Simulation summary

Formula & Symmetry & observed & Method & Remark & Result \\
\hline
actinium nickel vanadium oxide (Ac2NiVO6) & No. 148 & - & r2SCAN+U & - & volume 12.4 A^3/atom \\
filled skutterudite LaRu4P12 & - & - & DFT (r2SCAN) & - & density 5.75 g/cc; energy above the convex hull of competing phases -9 meV atom⁻¹; cohesive energy Ec 4.88 eV/atom; DOS at the Fermi level 0.26 per eV per atom \\
silver molybdenum oxide (Ag6Mo10O33) & No. 2 & volume 13.71 Å³/atom (diffraction) & r2SCAN+rVV10 & - & volume 13.0 A^3/atom \\
sodium nitrate & No. 194 & NaNO3 (R-3c): volume 12.69 Å³/atom (diffraction) & DFT (r2SCAN) & - & volume 14.8 A^3/atom \\
thallium zinc bromide (Tl2ZnBr4) & No. 4 & - & hybrid DFT (HSE06) & - & calculated VBM–CBM gap 4.15 eV \\
Zr-Au-Al compound Zr2AuAl3 & No. 194 & - & DFT (r2SCAN) & - & maximum magnetic moment on an individual atom 0.25 μB; saturation magnetization 0.09 T; magnitude of the spin polarisation P at the Fermi energy 37 %; energy by which FM order is favored over the best competing order 8 meV per magnetic atom \\
cesium scandium tin oxide (Cs2Sc2Sn3O10) & No. 12 & - & DFT (r2SCAN) & - & volume 14.8 A^3/atom \\
sodium silver oxide (NaAgO) & No. 67 & - & hybrid DFT (HSE06) & - & calculated direct band gap 2.30 eV \\
sodium tin phosphide (NaSnP) & No. 186 & optical gap 0.95 eV (from a Tauc plot for an indirect gap, at an unstated temperature, by diffuse reflectance) & hybrid DFT (HSE06) & - & calculated VBM–CBM gap 1.07 eV \\
Fe3GeO6 & No. 5 & - & r2SCAN+U & - & volume 10.9 A^3/atom \\
lutetium carbodiimide & No. 155 & - & DFT-PBE & - & calculated direct band gap 3.69 eV \\
francium aluminum chloride (Fr3AlCl6) & No. 11 & - & r2SCAN+rVV10 & - & calculated direct band gap 4.74 eV \\
MnGa2Se4 & I-42m & - & DFT (r2SCAN) & - & formation energy from the elements -0.78 eV/atom \\
rubidium silver hafnium sulfide (Rb2Ag2HfS4) & No. 21 & - & r2SCAN+rVV10 & - & magnetic moment per atom 0.00 μB per atom \\
strontium cobalt oxide (Sr7Co2O10) & No. 44 & - & DFT (r2SCAN) & the magnetic order is undecided & magnetic moment per atom 0.26 μB per atom \\
Ge2ClF7 & No. 8 & - & r2SCAN+D4 & - & magnetic moment per atom 0.00 μB per atom \\